Calculated properties

With r2SCAN+U, we obtain for MgFe2PdO6 (space group R3) a cell volume per atom of 10 Å³ per atom.

Calculations on Sc3InO6 (space group Ia-3) with r²SCAN yield a cell volume per atom of 12 Å³ per atom.

Calculations on Cr1 Mg1 Sc3 Tc15 Zr4 (space group No. 156) with r²SCAN yield a cell volume per atom of 17 Å³ per atom.

With r²SCAN, we obtain for Cd2 Cu1 S6 Sb2 Tl1 (space group No. 121) a cell volume per atom of 25 Å³ per atom.

With HSE06, we obtain for Sc2Ti2O7 (space group C2/m) a cell volume per atom of 12 Å³ per atom.

Calculations on C3 Mo1 Sc2 (space group No. 12) with r²SCAN yield a cell volume per atom of 11 Å³ per atom.

With r²SCAN, we obtain for Li3 Mg1 O5 Sb1 (space group No. 2) a cell volume per atom of 9 Å³ per atom.

With r2SCANh, we obtain for Cd1 Ge4 Se1 Te4 (space group No. 156) a cell volume per atom of 28 Å³ per atom.

With r²SCAN, we obtain for Co1 In2 Zn1 (space group No. 136) a cell volume per atom of 19 Å³ per atom.

With vdW-DF3-opt2, we obtain for ruthenium diboride (space group No. 166) a cell volume per atom of 9 Å³ per atom. When RuB2 (Pmmn) is measured, the volume is 8.97 Å³/atom (diffraction).

With r²SCAN, we obtain for Ag1 Li5 Sb2 (space group No. 115) a cell volume per atom of 18 Å³ per atom.

With r2SCAN+rVV10, we obtain for ordered Ge1.5Si0.5Te3 (space group No. 1) a cell volume per atom of 34 Å³ per atom.

With r²SCAN, we obtain for Ba1 Cd2 In1 Sn1 (space group No. 129) a cell volume per atom of 29 Å³ per atom.

Calculations on Rh3 Sb1 Sn2 (space group No. 189) with PBEsol yield a cell volume per atom of 19 Å³ per atom.

Calculations on Tl2InGaTe4 (space group C2/c) with r2SCAN+rVV10 yield a cell volume per atom of 34 Å³ per atom.

Calculations on Ag1 Al1 P2 S6 (space group No. 13) with HSE06+D3 yield a cell volume per atom of 20 Å³ per atom.

With r²SCAN, we obtain for Ca3 Ge1 Mg6 Si3 Sn1 (space group No. 173) a cell volume per atom of 22 Å³ per atom.

Calculations on silicon disulfide (space group No. 14) with r2SCAN+rVV10 yield a cell volume per atom of 23 Å³ per atom. As measured, SiS2 (I-42d) has a volume of 21.34 Å³/atom (diffraction).

Calculations on Ni3InGa2 (space group P-3m1) with r²SCAN yield a cell volume per atom of 13 Å³ per atom.

Calculations on YZnGe (space group P63/mmc) with r²SCAN yield a cell volume per atom of 20 Å³ per atom.

Calculations on BePt2S3 (space group I-4m2) with r²SCAN yield a cell volume per atom of 17 Å³ per atom.

Calculations on K1 S2 Zr1 (space group No. 166) with r²SCAN yield a cell volume per atom of 22 Å³ per atom.

Calculations on NbNOF6 (space group P42cm) with r2SCAN+rVV10 yield a cell volume per atom of 14 Å³ per atom.

With r²SCAN, we obtain for C2 Y3 (space group No. 164) a cell volume per atom of 21 Å³ per atom.

Calculations on Li1 O2 Rh1 (space group No. 227) with r²SCAN yield a cell volume per atom of 10 Å³ per atom.

With r²SCAN, we obtain for Bi1 Fe2 Gd1 O6 (space group No. 146) a cell volume per atom of 12 Å³ per atom.

Calculations on orthorhombic perovskite barium titanate with r²SCAN yield a cell volume per atom of 13 Å³ per atom. Experiment gives BaTiO3 (Amm2) a volume of 12.85 Å³/atom (diffraction).

Calculations on Ge2 Li2 Sc1 Y1 (space group No. 115) with r²SCAN yield a cell volume per atom of 22 Å³ per atom.

With r2SCAN+rVV10, we obtain for Bi4 In1 S7 (space group No. 8) a cell volume per atom of 25 Å³ per atom.

Calculations on Pt5 Sb1 Se3 (space group No. 7) with r²SCAN yield a cell volume per atom of 19 Å³ per atom.

Calculations on Ag1 Au4 Rb1 (space group No. 65) with r²SCAN yield a cell volume per atom of 22 Å³ per atom.

Calculations on Ge1 In3 O6 (space group No. 148) with r²SCAN yield a cell volume per atom of 13 Å³ per atom.